Computed values

formula; space group; method; remark; result; experiment
B2 FeCo; Pm-3m; revTPSS; -; net spin moment 2.29 μ_B/atom; net moment 2.42 μB/atom (at room temperature, by vibrating sample magnetometry, on an annealed powder)
NpRu6Al5; Cmmm; DFT-r2SCAN; -; "modulus of elasticity in shear 87 GPa; Young's modulus 229 GPa"; -
NaPH2 (sodium dihydrogen phosphide); C2/c, No. 15; phonons at Γ and the response to a field (r2SCAN+rVV10); -; "ε_s (AMSET input) 7.8; effective POP energy 25 meV"; -
InSbTe3; R3m, No. 160; DFT-HSE06; -; calculated band gap E_g 0.74 eV; -
Pt2In3; P-3m1, No. 164; r2SCAN, from the Fermi surface; -; average plasma frequency 5.38 eV; -
Y3HgSe2; Immm, No. 71; derived from Eliashberg theory (on r2SCAN's linear response, with PBEsol's spin-orbit correction); -; thermodynamic critical field H_c at 0 K 0 mT; -
Bi4O7; P-1, No. 2; r2SCAN+rVV10; -; formation energy per atom -1.26 eV atom⁻¹; -
Ag2GeS3; Cc, No. 9; a thermal average over PBEsol's bands (fitted to HSE06's, with spin-orbit coupling); -; conductivity effective mass of electrons 0.21 mₑ; -
PtSi3P2; P1, No. 1; DFT-r2SCAN; -; incompressibility 134 GPa; -
Hf2GaSi; Amm2, No. 38; DFT-r2SCAN; -; electron-phonon resistivity at 300 K 19.5 uOhm cm; -
Ge2Te3; R-3, No. 148; DFT-HSE06; -; calculated smallest direct band-gap energy E_g,dir 0.82 eV; -
LiInGe2O6; C2/c, No. 15; Kwant, on bands from HSE06 with spin-orbit coupling; or less, for an indirect gap, without phonons; "peak forward tunneling current density -6 log₁₀ of A/cm²; reverse tunneling current at V_R = 0.3 V -6 log₁₀ of A/cm²"; -
Ba2IrO5; Pnma, No. 62; DFT-r2SCAN; without scattering by spins; "phononic thermal conductivity κ_ph parallel to the crystallographic a axis at room temperature from the BTE at the r2SCAN level 1.31 W/mK; phonon thermal conductivity along b at room temperature from r²SCAN Boltzmann transport calculations 2.39 W/mK; κ_ph ∥ c (300 K, BTE, r2SCAN) 1.06 W/mK; average lattice thermal conductivity κ_L at room temperature without isotope scattering (Boltzmann transport equation, r2SCAN) 1.60 W/mK; κ_L along the highest-κ direction at room temperature (r2SCAN, BTE) 2.39 W/mK"; -
AgIn3P2Te2; P-4m2, No. 115; r2SCAN+rVV10; -; "phononic thermal conductivity κ_ph parallel to the crystallographic a axis at room temperature from the BTE at the r2SCAN level 2.53 W/mK; phonon thermal conductivity along b at room temperature from r²SCAN Boltzmann transport calculations 2.53 W/mK; κ_ph ∥ c (300 K, BTE, r2SCAN) 1.04 W/mK; r2SCAN BTE mean free path Λ_50 at 50% thermal conductivity accumulation at room temperature 14.9 nm; average lattice thermal conductivity κ_L at room temperature without isotope scattering (Boltzmann transport equation, r2SCAN) 2.04 W/mK; four-phonon contribution to the total scattering rate of heat-carrying phonons at room temperature (BTE, r2SCAN) 31.1 %"; -
(010)-oriented PbGeSe2 surface; Pm, No. 6; r2SCAN+rVV10; -; specific surface energy 0.38 J m-2; -
Hf2ON2; P1, No. 1; DFT-HSE06; -; calculated band gap E_g 3.10 eV; -